DFT results

We ran PET-OMat-S (machine-learned potential) on rhombohedral Ba2AsTaS6 (R-3, No. 148) (remark: without LO-TO splitting) and found that its highest optical phonon frequency at Γ is 389 cm^-1.

When SrHg2As2 (I4/mmm) is calculated with PET-OMat-S (machine-learned potential) (remark: without LO-TO splitting), the highest optical phonon frequency at Γ is 195 cm^-1.

In the lab, unstrained SiSe2 (bulk chain structure of edge-sharing tetrahedra, Ibam) shows a highest zone-centre phonon of 515 cm⁻¹ (Raman). When orthorhombic SiSe2 (Ibam, No. 72) (under biaxial strain of -1.5% in the (100) plane) is calculated with PBE+D3(BJ) (remark: without LO-TO splitting), the highest optical phonon frequency at Γ is 498 cm^-1.

When trigonal ordered In0.5Al0.5Sb (P3m1, No. 156) (under +1.8% shear between [11-20] and [0001]) is calculated with PET-OMat-S (machine-learned potential) (remark: without LO-TO splitting), the highest optical phonon frequency at Γ is 290 cm^-1.

We ran WC on cubic lithium silver antimonide LiAg2Sb (Fm-3m, No. 225) (remark: without LO-TO splitting) and found that its highest optical phonon frequency at Γ is 254 cm^-1.

When BiGaO3 (P63/mmc) is calculated with PBEsol (remark: without LO-TO splitting), the highest optical phonon frequency at Γ is 675 cm^-1.

When unstrained SiC (3-layer polytype, F-43m) is measured, the highest zone-centre phonon is 795 cm⁻¹ (Raman). When 4H-SiC (P63mc) (-2.4% biaxial strain in the (0001) plane) is calculated with PBE (remark: without LO-TO splitting), the highest optical phonon frequency at Γ is 920 cm^-1.

We ran PBE on γ-MoC (P-6m2, No. 187) (at a pressure of 3 GPa) (remark: without LO-TO splitting) and found that its highest optical phonon frequency at Γ is 600 cm^-1.

We ran PBEsol on cubic perovskite CaTiO3 (remark: without LO-TO splitting) and found that its highest optical phonon frequency at Γ is 586 cm^-1.

When PtS2 (P-3m1) is measured, the highest zone-centre phonon is 343 cm⁻¹ (film, Raman). When trigonal platinum sulfide PtS2 (P-3m1, No. 164) (under biaxial strain of +1.6% in the (0001) plane) is calculated with GFN1-xTB (tight binding) (remark: without LO-TO splitting), the highest optical phonon frequency at Γ is 276 cm^-1.

In the lab, unstrained Zr0.5Ti0.5O2 (alloy, Pbcn) shows a highest zone-centre phonon of 799 cm⁻¹ (Raman spectroscopy). When orthorhombic ordered Zr0.5Ti0.5O2 (Cmmm, No. 65) (under +4.5% shear between [100] and [010]) is calculated with rigid-ion Morse (force field) (remark: without LO-TO splitting), the highest optical phonon frequency at Γ is 909 cm^-1.

When trigonal ordered Mg0.5Zn0.5S0.5Se0.5 (P3m1, No. 156) (under biaxial strain of +1.2% in the (0001) plane) is calculated with PBEsol (remark: without LO-TO splitting), the highest optical phonon frequency at Γ is 342 cm^-1.

When trigonal Ga2NP (P3m1, No. 156) is calculated with PET-OMAD-S (machine-learned potential) (remark: without LO-TO splitting), the highest optical phonon frequency at Γ is 550 cm^-1.

When CuAu-I-type GaSb0.5As0.5 is calculated with revTPSS (remark: without LO-TO splitting), the highest optical phonon frequency at Γ is 230 cm^-1.

When Ba3ZrHf2O9 (P-3m1) is calculated with r2SCAN (remark: without LO-TO splitting), the highest optical phonon frequency at Γ is 791 cm^-1.

When cubic ordered Cs0.5Rb0.5W2S6 (F-43m, No. 216) is calculated with PET-OMAD-S (machine-learned potential) (remark: without LO-TO splitting), the highest optical phonon frequency at Γ is 466 cm^-1.

When AuInHf2O6 (P4/mmm) is calculated with SevenNet-l3i5 (machine-learned potential) (remark: without LO-TO splitting), the highest optical phonon frequency at Γ is 714 cm^-1.

In the lab, unstrained LiH (Fm-3m) shows a highest zone-centre phonon of 592.4 cm⁻¹. When cubic lithium hydride LiH (Fm-3m, No. 225) (+0.8% uniaxial deformation along [111]) is calculated with PBEsol+D3(BJ) (remark: without LO-TO splitting), the highest optical phonon frequency at Γ is 694 cm^-1.

We ran PET-OMat-S (machine-learned potential) on YBiSbO4Br (I4/mmm) (+1.5% biaxial strain in the (001) plane) (remark: without LO-TO splitting) and found that its highest optical phonon frequency at Γ is 522 cm^-1.

We ran SevenNet-0 (machine-learned potential) on cubic Cs2GeI6 (Fm-3m, No. 225) (-3.6% uniaxial deformation along [110]) (remark: without LO-TO splitting) and found that its highest optical phonon frequency at Γ is 132 cm^-1.

We ran PET-MAD-S 1.6 (machine-learned potential) on tetragonal ZrSiN2 (P4/mmm, No. 123) (remark: without LO-TO splitting) and found that its highest optical phonon frequency at Γ is 563 cm^-1.

We ran PET-OMAD-S (machine-learned potential) on zinc blende GaBi (at a pressure of 1 GPa) (remark: without LO-TO splitting) and found that its highest optical phonon frequency at Γ is 179 cm^-1.

When NiSi2 (Fm-3m) is calculated with PBE (remark: without LO-TO splitting), the highest optical phonon frequency at Γ is 312 cm^-1.

As measured, SiO2 (P41212) at ambient pressure has a highest zone-centre phonon of 1196 cm⁻¹ (powder, infrared spectroscopy). We ran r2SCAN+rVV10 on α-cristobalite SiO2 (at a pressure of 3 GPa) (remark: without LO-TO splitting) and found that its highest optical phonon frequency at Γ is 1161 cm^-1.

We ran LDA on tetragonal ScSi2TaO8 (I-4m2, No. 119) (remark: without LO-TO splitting) and found that its highest optical phonon frequency at Γ is 1050 cm^-1.

When tetragonal WSiAs (P4/nmm, No. 129) (at the lattice parameters of NbSiAs) is calculated with PET-OMAD-S (machine-learned potential) (remark: without LO-TO splitting), the highest optical phonon frequency at Γ is 446 cm^-1.

When tetragonal yttrium aluminum nitride YAl4N5 (I4/mmm, No. 139) is calculated with PET-OMat-S (machine-learned potential) (remark: without LO-TO splitting), the highest optical phonon frequency at Γ is 806 cm^-1.

When tetragonal NaTi2CSb (P4/mmm, No. 123) is calculated with PBEsol (remark: without LO-TO splitting), the highest optical phonon frequency at Γ is 556 cm^-1.

Experiment gives Na4HgP2 (R-3m) a highest zone-centre phonon of 350 cm⁻¹ (powder, far-infrared absorption). We ran r2SCAN on rhombohedral sodium mercury phosphide Na4HgP2 (R-3m, No. 166) (remark: without LO-TO splitting) and found that its highest optical phonon frequency at Γ is 342 cm^-1.

When a sheet of MgBr2 is calculated with PW91 (remark: without LO-TO splitting), the highest optical phonon frequency at Γ is 325 cm^-1.

When alpha-MoB2 (under +2.25% shear between [0001] and [11-20]) is calculated with LDA (remark: doubtful: differences from other cells or methods may come from unequal k-meshes, smearings or other settings; without LO-TO splitting), the highest optical phonon frequency at Γ is 860 cm^-1.

When rhombohedral ordered NaTa0.5Nb0.5O3 (R-3, No. 148) is calculated with SevenNet-l3i5 (machine-learned potential) (remark: without LO-TO splitting), the highest optical phonon frequency at Γ is 888 cm^-1.